r²SCAN+rVV10 run on Mg2ZnO3 (space group Immm) finished: volume = 9.4 Å³/atom
DD-r²SCANH with spin-orbit coupling run on orthorhombic perovskite YGaO₃ finished: computed band gap = 7.06 eV
r2SCAN meta-GGA run on orthorhombic GaF (space group Pbcm, no. 57) finished: energy of formation = -1.64 eV/atom
r²SCAN+rVV10 run on orthorhombic Hg₄Zn₃BeSe₈ (space group P222₁, no. 17) finished: shear modulus = 22 GPa, Young's modulus = 59 GPa
r2SCAN meta-GGA run on Mg6HgH12 (space group R-3) finished: volume = 12.0 Å³/atom
DFT (PBEsol) run on cubic LiSr₄B₃N₆ (space group Im3̄m, no. 229) finished: shear modulus = 43 GPa, Young's modulus = 108 GPa
r2SCAN meta-GGA run on La4Si4O13 (space group P-1), (100) surface finished: ionization energy = 4.12 eV
r2SCAN meta-GGA run on Mn3Ge (space group I4mm) finished: bulk modulus = 85 GPa; vs expt.: Mn3Ge (hexagonal, P63/mmc): bulk modulus 66 GPa (resonant ultrasound spectroscopy)
r2SCAN meta-GGA run on monoclinic Y₄Ga₂O₉ (space group P2₁/c, no. 14), (111̄)-oriented surface finished: surface energy = 1.24 J/m2
r2SCAN meta-GGA run on orthorhombic Ti₃GeO₈ (space group C222, no. 21), (101)-oriented surface finished: surface energy = 0.79 J/m2
r2SCAN meta-GGA run on orthorhombic NbW₂B (space group Cmcm, no. 63), (061)-oriented surface finished: surface energy = 3.61 J/m2
r2SCAN meta-GGA run on LaPd2Ge (space group Pnma), (201) surface finished: surface energy = 1.03 J/m2
G0W0 with spin-orbit coupling run on SiTeS (space group P21/c) finished: computed band gap = 2.81 eV
r²SCAN+rVV10 run on triclinic Sr₃Hg₉TeS₁₁ (space group P1, no. 1) finished: volume = 26.1 Å³/atom
r²SCAN+U+rVV10 run on monoclinic CuO₂ (space group P2₁/c, no. 14) finished: shear modulus = 58 GPa, Young's modulus = 151 GPa
HSE06+D3 run on tetragonal CuZn₂GaTe₄ (space group I4̄2m, no. 121) finished: computed least direct gap = 1.91 eV, computed band gap with spin-orbit coupling = 1.62 eV, density = 5.98 g/cm³, energy above competing phases = 4 meV/atom
r2SCAN meta-GGA run on monoclinic LuAg₄Sc₃S₈ (space group Pm, no. 6) finished: net moment = 0.00 μB/atom
DFT (PBEsol) run on orthorhombic CsY₄Ge₅ (space group Cmcm, no. 63) finished: computed band gap = 0.00 eV
r2SCAN meta-GGA run on rhombohedral Hf₂₁TlGeC₁₄Sb₁₃ (space group R3, no. 146) finished: bulk modulus = 46 GPa
HSE06 hybrid DFT run on orthorhombic Sr₃IrO₆ (space group Fddd, no. 70) finished: computed band gap = 1.93 eV
DFT (PBEsol) run on hexagonal Ta₈W₆Mo₂PtC₈N₇ (space group P6̄m2, no. 187) finished: density = 15.04 g/cm³, energy above competing phases = 40 meV/atom, states at Fermi level = 0.22 per eV per atom
r²SCAN+rVV10 run on monoclinic Ga₄Al₅Sb₉ (space group C2, no. 5) finished: shear modulus = 33 GPa, Young's modulus = 84 GPa
r2SCAN meta-GGA run on tetragonal La₂Lu₁₀Mg₉Ga₄Ge₅Ta₂O₄₈ (space group I4̄, no. 82), (101)-oriented surface (remark: may be polar) finished: surface energy = 1.67 J/m2
HSE06 hybrid DFT run on monoclinic Sn(SO₄)₂ (space group P2₁/c, no. 14), carriers: electrons finished: electron mass in HSE06, in the lightest direction = 0.38 mₑ, electron mass in HSE06, in the heaviest direction = 0.51 mₑ, assured density-of-states mass of the electrons in HSE06 = 0.44 mₑ, complexity factor of the electrons in HSE06 = 1, assured complexity factor of the electrons in HSE06 = 1, least vertical distance from the electrons' band to the next, near its edge, in HSE06 = 2.49 eV
r2SCAN meta-GGA run on triclinic PtTi₁₅O₃₂ (space group P1, no. 1) finished: density = 4.57 g/cm³, energy above competing phases = 18 meV/atom, cohesive energy = 6.62 eV/atom
r2SCAN meta-GGA run on triclinic Rb₃MnCr₄Sb₂O₁₄ (space group P1̄, no. 2) finished: largest atomic moment = 3.30 μB, magnetisation = 0.00 T, lead of parallel spins over the best other order = -16 meV per magnetic atom
r²SCAN+rVV10 run on tetragonal CsBS₄ (space group P4/ncc, no. 130) finished: density = 3.09 g/cm³, cohesive energy = 3.91 eV/atom
HSE06 hybrid DFT run on Cu2ReBr6 (space group P21/c) finished: computed least direct gap = 1.82 eV, computed band gap with spin-orbit coupling = 1.70 eV
r2SCAN meta-GGA run on tetragonal Hf₅RhGa₂ (space group I4/mcm, no. 140) finished: computed band gap = 0.00 eV
r²SCAN+rVV10 run on orthorhombic Ge₂BrF₃ (space group P2₁2₁2₁, no. 19) finished: shear modulus = 7 GPa, Young's modulus = 17 GPa
r2SCAN meta-GGA run on Ta2Nb2Ge2C3 (space group P-3m1) finished: density = 10.13 g/cm³, energy above competing phases = 77 meV/atom, cohesive energy = 7.09 eV/atom, states at Fermi level = 0.35 per eV per atom
r2SCAN meta-GGA run on monoclinic Bi₃Mo₄O₁₆ (space group Cc, no. 9) finished: energy of formation = -1.86 eV/atom